Computed values

compound; symmetry; case; functional; remark; result; experimental value
Pt5PdGe2Si; Amm2, #38; -; r2SCAN; -; "lattice parameter a 3.624 Å; unit-cell edge length b 11.43 Å; unit cell dimension c 6.559 Å; density ρ 15.35 g/cc; mean NN distance 2.487 Å; minimum first-shell distance around Si 2.500 Å"; -
Au2In; Amm2, #38; -; PBE; -; "lattice parameter a 4.396 Å; unit-cell edge length b 3.347 Å; unit cell dimension c 16.47 Å; density ρ 13.95 g/cc; mean NN distance 2.875 Å; minimum first-shell distance around Au 2.852 Å"; -
HfAu2; I4/mmm, #139; 2 GPa; PBEsol; -; "lattice parameter a 3.505 Å; unit cell dimension c 8.630 Å; density ρ 17.93 g/cc; mean NN distance 2.860 Å; minimum first-shell distance around Hf 2.867 Å; longest Hf–neighbour distance in the first coordination sphere 2.870 Å"; HfAu2 (MoSi2 type, I4/mmm) at ambient pressure: a = 3.527, c = 8.663 Å
rock salt GaN; Fm-3m, #225; -; r2SCAN; -; "lattice parameter a 4.225 Å; density ρ 7.376 g/cc; mean NN distance 2.112 Å"; GaN (wurtzite, P63mc): density = 6.15 g/cm³ (300 K)
Y3NiAlS7; P6_3, #173; under biaxial strain of +1% in the (0001) plane; PBE; -; "lattice parameter a 9.667 Å; density ρ 3.906 g/cc; mean NN distance 2.435 Å"; -
C14 TiZn2; -; under biaxial strain of +1.5% in the (0001) plane; PBEsol; -; "lattice parameter a 5.057 Å; unit cell dimension c 7.945 Å; density ρ 6.744 g/cc; mean NN distance 2.597 Å; minimum first-shell distance around Ti 2.886 Å; longest Ti–neighbour distance in the first coordination sphere 3.109 Å"; unstrained TiZn2 (MgZn2 type (C14), P63/mmc): a = 5.064, c = 8.21 Å (X-ray diffraction)
α-GeTe; R3m; -0.75% biaxial strain in the (0001) plane; PBEsol; -; "lattice parameter a 4.132 Å; unit cell dimension c 10.56 Å; density ρ 6.391 g/cc; mean NN distance 2.819 Å; minimum first-shell distance around Ge 2.819 Å; longest Ge–neighbour distance in the first coordination sphere 3.124 Å"; unstrained GeTe (R3m): a = 4.16, c = 10.677 Å (powder XRD), density = 6.14 g/cm³
IrWO5; I4mm, #107; -; PBEsol; -; "lattice parameter a 5.255 Å; unit cell dimension c 8.658 Å; density ρ 6.334 g/cc; mean NN distance 1.852 Å"; -
Rb2Pd3Se4; Fddd, #70; -; PBEsol; -; "lattice parameter a 6.347 Å; unit-cell edge length b 11.08 Å; unit cell dimension c 26.95 Å; density ρ 5.652 g/cc; mean NN distance 2.708 Å; minimum first-shell distance around Se 2.453 Å"; a = 6.353, b = 11.076, c = 27.092 Å (powder X-ray diffraction, on the paper's own axes)
hcp Fe; P63/mmc; -; LDA; -; "lattice parameter a 2.407 Å; unit cell dimension c 3.804 Å; density ρ 9.719 g/cc; mean NN distance 2.356 Å; minimum first-shell distance around Fe 2.356 Å; longest Fe–neighbour distance in the first coordination sphere 2.407 Å"; Fe (α, Im-3m): density = 7.87 g/cm³
Zr2FeBiTe2; P-4m2, #115; under biaxial strain of -1.5% in the (001) plane; PBEsol; -; "lattice parameter a 3.879 Å; unit cell dimension c 8.698 Å; density ρ 8.911 g/cc; mean NN distance 2.867 Å; minimum first-shell distance around Te 2.929 Å; longest Te–neighbour distance in the first coordination sphere 3.152 Å"; -
Pd4GeTi; P-6m2; at 9 GPa; PBEsol; -; "lattice parameter a 4.285 Å; unit cell dimension c 5.334 Å; density ρ 10.69 g/cc; mean NN distance 2.525 Å; minimum first-shell distance around Ti 2.474 Å; longest Ti–neighbour distance in the first coordination sphere 2.801 Å"; -
GaTaO4; Cmc21; -; PBE; -; "lattice parameter a 3.728 Å; unit-cell edge length b 16.15 Å; unit cell dimension c 5.172 Å; density ρ 6.713 g/cc; mean NN distance 1.906 Å; minimum first-shell distance around Ga 1.890 Å"; -
SnSiO4; P2_1, #4; -; PBE; -; "lattice parameter a 7.593 Å; unit-cell edge length b 7.587 Å; unit cell dimension c 7.597 Å; density ρ 3.199 g/cc; mean NN distance 1.744 Å; lattice angle β of the conventional cell 90.05 deg"; -
C14 ScOs2; -; -; r2SCAN; doubtful: the k-mesh, or the interpolation on it, may be too coarse; "lattice parameter a 5.166 Å; unit cell dimension c 8.590 Å"; a = 5.179, c = 8.484 Å (hexagonal Laves C14, MgZn2-type, 300 K, powder XRD)
SnSi3O8; C2; +1.5% uniaxial strain along [010]; PBEsol; -; "lattice parameter a 7.214 Å; unit-cell edge length b 7.283 Å; unit cell dimension c 7.236 Å; density ρ 2.891 g/cc; mean NN distance 1.651 Å; minimum first-shell distance around O 1.618 Å"; -
In2AlPSb2; C2/m, #12; -; PBE; -; "lattice parameter a 6.150 Å; unit-cell edge length b 5.879 Å; unit cell dimension c 17.78 Å; density ρ 5.492 g/cc; mean NN distance 2.669 Å; lattice angle β of the conventional cell 92.47 deg"; -
NbWTi2O8; Pm, #6; -; PBEsol; -; "lattice parameter a 4.757 Å; unit-cell edge length b 2.888 Å; unit cell dimension c 9.499 Å; density ρ 6.368 g/cc; mean NN distance 1.952 Å; lattice angle β of the conventional cell 90.25 deg"; -
Sn2Ge5Si5; Pm, #6; -; PBEsol; -; "lattice parameter a 6.991 Å; unit-cell edge length b 4.051 Å; unit cell dimension c 9.910 Å; density ρ 4.383 g/cc; mean NN distance 2.425 Å; lattice angle β of the conventional cell 90.09 deg"; -
Sr2Zr2Ir4Ga; C2/m, #12; -; PBE; -; "lattice parameter a 10.99 Å; unit-cell edge length b 4.068 Å; unit cell dimension c 8.975 Å; density ρ 10.48 g/cc; mean NN distance 2.708 Å; lattice angle β of the conventional cell 109.1 deg"; -
Co3ZnSi5; P3m1, #156; under biaxial strain of +1.2% in the (0001) plane; PBE; -; "lattice parameter a 3.833 Å; unit cell dimension c 9.459 Å; density ρ 5.279 g/cc; mean NN distance 2.315 Å; minimum first-shell distance around Zn 2.398 Å; longest Zn–neighbour distance in the first coordination sphere 2.806 Å"; -
MnCoNi6; C2/m, #12; under biaxial strain of +1% in the (001) plane; PBE; -; "lattice parameter a 8.003 Å; unit-cell edge length b 3.586 Å; unit cell dimension c 7.032 Å; density ρ 8.577 g/cc; mean NN distance 2.476 Å; minimum first-shell distance around Co 2.474 Å"; -
CoNiB; Fmmm; at 4 GPa; PBEsol; -; "lattice parameter a 4.130 Å; unit-cell edge length b 6.909 Å; unit cell dimension c 6.957 Å; density ρ 8.596 g/cc; mean NN distance 2.088 Å; minimum first-shell distance around B 2.065 Å"; -
MnFeNi2; Pmm2, #25; uniaxial strain ε = -3.6% along [100]; PBEsol; doubtful; "lattice parameter a 2.355 Å; unit-cell edge length b 7.261 Å; unit cell dimension c 7.306 Å; density ρ 9.097 g/cc; mean NN distance 2.354 Å; minimum first-shell distance around Fe 2.355 Å"; -